Y2Te3 (space group No. 162) / PBE / magnetic moment: 0.0 μB per atom
Fe3NiBeSi3 (space group R3), no spin / r2SCAN / mass density: 6.39 g/cm³ / cohesive energy of the solid: 4.78 eV atom⁻¹ / DOS at the Fermi level: 0.304 per eV per atom
VTeS (space group No. 11), double counting: fixed, kelvin: 600 / PBEsol+DMFT at 600 K with a fixed double counting / percentage of magnetic-ion-derived states at the poorer edge of the DMFT gap Eg, reported as 0 if Eg is zero or set by a wide band: 0.0 %
VReCl6 (space group R-3) / r2SCAN+U / atomic volume: 22 Å^3/atom
LiSc2Mg2Ti2C (space group No. 166) / r2SCAN / largest atom-resolved magnetic moment: 0.30 Bohr magnetons / spontaneous magnetization: 0.12 T / spin polarization ratio at the Fermi energy (absolute value): 19 % / energy by which FM order is favored over the best competing order: 19 meV per magnetic atom
LiTiF4 (space group No. 109) / r2SCAN / heat of formation: -3.5 eV atom⁻¹
BaZn(OH)4 (space group No. 100) / r2SCAN+rVV10 / heat of formation: -1.6 eV atom⁻¹
(PH3S)(PH3Se) (space group P21) / r2SCAN+D4 / heat of formation: -0.1 eV atom⁻¹
As2O3 (space group No. 34) / r2SCAN / mass density: 4.69 g/cm³ / energy above the convex hull of competing phases: 181 meV/atom / cohesive energy of the solid: 3.94 eV atom⁻¹ [expt.: As2O3 (phase not stated): cohesive energy 4.16 eV per atom (heats of formation); As2O3 (phase not stated): density 3.865 g/cm³ (289 K, specific gravity 60/60 F)]
CaTaO2N (space group P1) / HSE06 / magnetic moment: 0.0 μB per atom
GdTa5Os4 (space group No. 83) / r2SCAN / magnetic moment: 0.0 μB per atom
U2PN (space group No. 12) / r2SCAN+rVV10 / atomic volume: 18 Å^3/atom
gamma-InSe (space group No. 160) / r2SCAN+rVV10 / heat of formation: -0.7 eV atom⁻¹ [expt.: formation enthalpy -118 kJ/mol (rhombohedral, 298 K)]
Cu2FeS2Cl (space group No. 119) / r2SCAN / mass density: 4.22 g/cm³ / energy above the convex hull of competing phases: 4 meV/atom / cohesive energy of the solid: 3.84 eV atom⁻¹
Au2O(PO4) (space group No. 2) / r2SCAN+rVV10 / mass density: 6.63 g/cm³ / energy above the convex hull of competing phases: 33 meV/atom / cohesive energy of the solid: 4.27 eV atom⁻¹
TiFeSi (space group No. 189) / PBE / bulk modulus B: 172 GPa
CmBO3 (space group Pna21) / r2SCAN+rVV10 / heat of formation: -3.2 eV atom⁻¹
LiAu (space group No. 227) / PBE / magnetic moment: 0.0 μB per atom
LiMoSe2 (space group No. 2) / r2SCAN / magnetic moment: 0.0 μB per atom
Fr2LiOs(CN)6 (space group No. 225) / r2SCAN+rVV10 / largest atom-resolved magnetic moment: 0.41 Bohr magnetons / spontaneous magnetization: 0.04 T / energy by which FM order is favored over the best competing order: 12 meV per magnetic atom
NpAs2 (space group No. 129) / PBE / atomic volume: 21 Å^3/atom [expt.: volume 20.95 Å³/atom (diffraction)]
RbSc(SO4)2 (space group No. 165) / an optimally tuned hybrid with spin-orbit coupling / calculated energy band gap: 9.5 eV
Ca2ZnN2 (space group I4/mmm) / r2SCAN / mass density: 3.61 g/cm³ / energy above the convex hull of competing phases: -120 meV/atom / cohesive energy of the solid: 3.91 eV atom⁻¹
RuAl2 (space group No. 139) / r2SCAN / magnetic moment: 0.0 μB per atom